crystal; space group; system; functional; remark; result; measured
NaTaO3; R-3c; -; r²SCAN; -; computed band-gap energy 3.23 eV; NaTaO3 (perovskite): band gap 4.0 eV (undoped photocatalyst)
As2 Cl1 Cu1; P2_1/m, no. 11; -; r²SCAN; -; magnetic moment 0.00 μ_B/atom; -
Mn1 O4 S1; Cmcm, no. 63; -; r²SCAN; -; "maximum local moment m_max 4.20 μ_B; μ_0M 0.00 T; ferromagnetic stabilization energy relative to the lowest competing magnetic order -9 meV per magnetic atom"; ordered moment 4.8 μB (for Mn, 4.2 K, neutron powder diffraction)
EuPd2Si2; I4/mmm; -; r²SCAN; -; mean atomic volume 17.8 Å3/atom; -
trirutile LiNbWO6; -; -; r²SCAN; -; "shear modulus 67 GPa; tensile modulus 168 GPa"; -
Al1 Cu4 Zr1; F-43m, no. 216; -; r²SCAN; -; K_0 149 GPa; -
RbFeN; P4/nmm; -; r²SCAN+rVV10; -; magnetic moment 0.00 μ_B/atom; -
As1 Se1 U1; P4/nmm, no. 129; -; r²SCAN; -; enthalpy of formation -1.34 eV atom⁻¹; -
cubic Co2NbSn; -; -; r²SCAN; -; K_0 188 GPa; -
P1 Rh1 Ti1; F-43m, no. 216; -; r²SCAN; -; computed band-gap energy 1.04 eV; -
Cu1 F6 Mn2; P2_1/c, no. 14; -; r²SCAN+U; the magnetic order is undecided; magnetic moment 0.00 μ_B/atom; -
Cd1 Ga1 Y1; P6_3mc, no. 186; -; DFT-LDA; -; magnetic moment 0.00 μ_B/atom; -
Cl3 Cs1 Sn1; Pnma, no. 62; treated as non-magnetic; r²SCAN+rVV10; -; computed band-gap energy 1.20 eV; Cl3 Cs1 Sn1 (phase not stated): optical gap 2.88 eV (optical transmission)
Br1 Ca1 Cu1 O2; Cmmm, no. 65; -; r²SCANh; -; computed band-gap energy 0.75 eV; -
RbCoCl3; P63/mmc; -; r²SCAN+rVV10; -; computed band-gap energy 1.55 eV; -
Co1 Cs3 Fe1 O5; R3m, no. 160; -; the learned potential PET-OMATPES; -; ΔE_MLIP (lowest alternative structure found minus the crystal, each at its MLIP-relaxed geometry) 0.0 meV per atom; -